* C38H22 [P21/c], at 2 GPa: non-SCC DFTB+LJ (tight binding) theoretical band gap 1.68 eV
* moschelite (dimercury diiodide) [I4/mmm, tetragonal], at 0.5 GPa: rev-vdW-DF2 theoretical band gap 1.09 eV [experiment: HgI (I4/mmm): band gap = 2.37 eV (at 300 K, by optical absorption, on a single crystal)]
* distrontium silicate [I4/mmm, tetragonal]: B3LYP theoretical band gap 6.31 eV
* C2H4N2Se2 [P21/c, monoclinic], at 1 GPa: r2SCAN+D3(BJ) theoretical band gap 1.86 eV
* calcium rhenium antimonide CaReSb2 [P4/nmm, tetragonal], on the lattice of CaMnSb2: LAK theoretical band gap 0.00 eV
* cadmium bismuth sulfide CdBi2S4 [R-3m, rhombohedral]: HSE06+D3 theoretical band gap 1.65 eV
* BaCu2O2 [I41/amd], +1% uniaxial strain along [001]: B3PW91 theoretical band gap 3.15 eV
* BrCl5K2Te [I4mm, tetragonal], +1.2% uniaxial strain along [100]: HSE06 hybrid DFT (remark: doubtful: this method may have relaxed the cell to another structure than the given one) theoretical band gap 3.22 eV
* Ba2CaSb2 [P-3m1]: HSE06 hybrid DFT theoretical band gap 0.78 eV
* Ca4Zr3O10 [I4/mmm]: LDA+U theoretical band gap 3.00 eV
* Bi4Sb2Se9 [Cm]: PBEsol+D3 theoretical band gap 0.17 eV
* Hf3PtSe8 [P1], -2% biaxial strain in the (001) plane: HSE06+D3 theoretical band gap 0.91 eV